First-principles data

According to r2SCAN+D4, Bi4Te4I3Cl (Cm) has a V/N of 38 Å^3/atom.
According to PET-OMat-S (machine-learned potential), Ti5MoAu2 (P-4m2) has a V/N of 16 Å^3/atom.
According to HSE06, AlIn3AsSb3 (Cm) has a V/N of 32 Å^3/atom.
According to mBEEF, MgCdZn2Te4 (P-42m) has a V/N of 32 Å^3/atom.
At the r2SCAN-L level, ScNbC2 (R-3m) shows a V/N of 12 Å^3/atom.
According to HSE06, Ti3P (Pm-3n) has a V/N of 15 Å^3/atom.
According to HISS, Pb2SnSSe2 (Imm2) has a V/N of 28 Å^3/atom.
According to PET-MAD-S 1.6 (machine-learned potential), BaPtGa (P-6m2) has a V/N of 27 Å^3/atom.
At the HSE06 level, Pb2SrHf2O7 (I4/mmm) shows a V/N of 15 Å^3/atom.
At the r²SCAN level, MgCN2 (R-3m) (under 12 GPa pressure) shows a V/N of 10 Å^3/atom.
According to HSE06, Ta3Mo (P4/mmm) has a V/N of 17 Å^3/atom.
According to MACE-MPA-0 (machine-learned potential), LaNiPdAs2 (I-4m2) has a V/N of 19 Å^3/atom.
At the HSEsol level, Pd4AuSn (C2/m) (+0.75% [001] uniaxial strain) shows a V/N of 16 Å^3/atom.
Experimentally, YInO3 (P63cm) at ambient pressure has a volume of 13.86 Å³/atom (diffraction). At the r2SCAN-L level, orthorhombic perovskite YInO3 (under 6 GPa pressure) shows a V/N of 13 Å^3/atom.
According to PBEsol, ZnGa2SiP4 (I-42m) has a V/N of 19 Å^3/atom.
Measurements on unstrained ScVO4 (I41/amd) find a volume of 11.72 Å³/atom (diffraction). According to HSE06, scheelite ScVO4 (under biaxial strain of -0.75% in the (001) plane) has a V/N of 10 Å^3/atom.